LC-ωPBE run on zircon-type yttrium orthoarsenate, r²SCAN-relaxed geometry finished: calculated band gap = 11.89 eV
mBJ run on BSb (F-43m), on the r2SCAN structure finished: calculated band gap = 1.13 eV
PBE0 run on monoclinic cupric fluoride finished: calculated band gap = 5.55 eV
revPBE run on barium zinc diphosphate (BaZnP2O7) (P-1) finished: calculated band gap = 4.43 eV
B3LYP run on green phase CuHo2BaO5 (remark: 4f levels left out) finished: calculated band gap = 3.65 eV
PBE0 run on cubic diantimony trioxide finished: calculated band gap = 5.25 eV [lab value: optical gap 4.0 eV (roughly, for indirect transitions, at an unstated temperature, by optical measurements)]
HISS run on RbScSe2O6 (P63mc), r²SCAN-relaxed geometry finished: calculated band gap = 6.75 eV [lab value: optical gap 4.9 eV (298 K, UV-vis diffuse reflectance)]
DD-RSH-CAM with spin-orbit coupling run on ZnYCsSe3 (Cmcm), structure relaxed with r2SCAN+rVV10 finished: calculated band gap = 3.59 eV [lab value: band gap 2.29 eV ((001) face, optical)]
RPBE run on NGO (NdGaO3) (Pnma) (remark: 4f levels left out) finished: calculated band gap = 3.24 eV [lab value: band gap 3.8 eV (single crystal)]
B3LYP run on black orthorhombic caesium lead iodide, structure relaxed with r2SCAN+rVV10 finished: calculated band gap = 2.76 eV
rev-vdW-DF2 run on α-arsenic finished: calculated band gap = 0.00 eV [lab value: As (grey amorphous): band gap 1.2 eV (300 K)]
GLLB-SC run on tetragonal thallium indium selenide, structure relaxed with r2SCAN+rVV10 finished: calculated band gap = 1.50 eV [lab value: band gap 1.12 eV (thermal gap from electrical transport)]
LAK run on cubic caesium silver indium chloride, structure relaxed with r2SCAN+rVV10 finished: calculated band gap = 2.00 eV
BLYP run on half-Heusler NiYSb finished: calculated band gap = 0.30 eV
DFT-HSE06 run on zircon-type lutetium vanadate (I41/amd), r²SCAN-relaxed geometry finished: calculated band gap = 4.48 eV [lab value: band gap 3.79 eV (normal-incidence reflectance maximum)]
PBE0 run on tetragonal bismuthyl bromide (P4/nmm), structure relaxed with r2SCAN+rVV10 finished: calculated band gap = 3.72 eV [lab value: band gap 2.8 eV]
DFT-HSE06 run on Cs2Sb (Pnma) finished: calculated band gap = 0.70 eV
HLE17 run on Sn2K2S5 (C2/c), structure relaxed with r2SCAN+rVV10 finished: calculated band gap = 1.79 eV [lab value: band gap 2.36 eV (monoclinic)]
r²SCAN, corrected for spin-orbit coupling run on europium(III) tungstate (Eu2W3O12) (C2/c) finished: calculated band gap = 0.64 eV
PBE0 run on Bi3TeO9B (P63), r²SCAN-relaxed geometry finished: calculated band gap = 4.73 eV
HISS run on Yb2CdS4 (Fd-3m), on the r2SCAN structure finished: calculated band gap = 2.63 eV [lab value: band gap 2.4 eV (powder, 300 K, optical)]
CAM-B3LYP run on cooperite (platinum monosulfide), r²SCAN-relaxed geometry finished: calculated band gap = 4.46 eV [lab value: band gap 0.64 eV (tetragonal, B17, polycrystal, thermal gap, p-type)]
revPBE+D3 run on disodium hexatitanate (Na2Ti6O13) (C2/m) finished: calculated band gap = 3.06 eV [lab value: band gap 3.5 eV (powder)]
CAM-B3LYP run on Dy4GaSbS9 (Aea2), on the r2SCAN structure (remark: 4f levels left out) finished: calculated band gap = 5.92 eV [lab value: band gap 2.58 eV (orthorhombic)]
r²SCAN0 run on antifluorite dilithium telluride finished: calculated band gap = 4.10 eV
G0W0@r²SCAN run on B2 caesium auride, r²SCAN-relaxed geometry finished: calculated band gap = 2.40 eV [lab value: optical gap 2.5 eV (strong excitonic absorption threshold, weaker absorption at lower energies, optical absorption)]
PBE0 run on rutile stannic oxide finished: calculated band gap = 3.65 eV [lab value: band gap 3.5 eV (rutile)]
PBE0 run on Gd3Ga5O12 (Ia-3d), on the r2SCAN structure finished: calculated band gap = 5.89 eV [lab value: band gap 5.7 eV (garnet, 298 K)]
r²SCAN+D4 run on chalcopyrite CuGaSe2 (I-42d) finished: calculated band gap = 0.63 eV [lab value: band gap 1.7 eV (chalcopyrite)]
SCAN run on eulytite (bismuth orthosilicate) finished: calculated band gap = 4.40 eV [lab value: optical gap 4.35 eV (single crystal, transmission cut-off wavelength)]
an optimally tuned hybrid with spin-orbit coupling run on Nb2Rb3AsSe11 (Cc), structure relaxed with r2SCAN+rVV10 finished: calculated band gap = 2.24 eV
PBE0 run on hexagonal La2O2S (P-3m1), on the r2SCAN structure finished: calculated band gap = 4.83 eV